First-principles data

Crystal & Theory & Average volume per atom [Å³/atom] & experiment \\
\hline
MoAlB MAB phase & r2SCAN & 12 & volume = 11.61 Å³/atom (diffraction) \\